| Compound | Symmetry | Case | Functional | Mean atomic volume [Å³/atom] | expt. |
|---|---|---|---|---|---|
| copper molybdenum oxide (Cu2MoO4) | C2/c | treated as non-magnetic | r2SCANh | 13.9 | - |
| cobalt indium vanadium oxide (CoIn12V3O28) | Imm2 | - | DFT-r2SCAN | 11.9 | - |
| ReB2-type MnB2 | - | - | DFT-r2SCAN | 7.7 | MnB2 (P6/mmm): volume 7.93 Å³/atom (diffraction) |
| intermetallic Ti2ZnGa3 | Cmmm | - | DFT-r2SCAN | 15.2 | - |
| indium hafnium oxide (In2HfO5) | Cmcm | - | DFT-r2SCAN | 14.3 | - |
| calcium platinum nitride (Ca2PtN2) | I4/mmm | - | DFT-r2SCAN | 16.1 | - |
| intermetallic FeNi2 | Immm | - | DFT-r2SCAN | 10.9 | - |
| lanthanum cobalt oxide (La2CoO4) | P42/ncm | - | DFT-HSE06 | 13.9 | La2CoO4 (Cmce): volume 13.50 Å³/atom (diffraction) |
| strontium yttrium scandium telluride (SrYScTe4) | P2/m | - | DFT-r2SCAN | 34.9 | - |
| intermetallic MnFeAl4 | Cmmm | treated as non-magnetic | DFT-r2SCAN | 12.7 | - |
| ScCoSn | Pnma | - | DFT-r2SCAN | 18.5 | - |
| zirconium molybdenum germanide (ZrMoGe) | Pnma | - | DFT-r2SCAN | 17.5 | - |
| intermetallic Ba3Bi5 | Fdd2 | - | DFT-r2SCAN | 39.6 | - |
| Sn2Te2Se | Pnma | - | r2SCAN+rVV10 | 30.4 | - |
| dysprosium rhodium silicide (Dy2Rh3Si5) | C2/c | - | DFT-r2SCAN | 16.2 | - |
| Cs8K8Pb15PdCl48 | P1 | - | r2SCAN+rVV10 | 32.5 | - |
| Sn(SCN)F | Pnma | - | rev-vdW-DF2 | 19.7 | - |
| Y4Mg3Zn | P4/mmm | - | DFT-r2SCAN | 26.4 | - |
| chromium phosphide (CrP) | Pnma | - | DFT-r2SCAN | 13.9 | volume 12.47 Å³/atom (diffraction) |
| vanadium molybdenum carbide (VMoC) | P3m1 | - | DFT-r2SCAN | 11.7 | - |
| hafnium zirconium oxide (Hf3ZrO) | Cm | - | r2SCAN+rVV10 | 18.4 | - |
| yttrium molybdenum nitride (YMoN2) | Pnma | - | DFT-r2SCAN | 12.0 | - |
| calcium cadmium oxide (CaCdO2) | Pnma | - | DFT-r2SCAN | 13.4 | - |
| AgCuHgSnSe4 | I-4 | - | DFT-r2SCAN | 26.4 | - |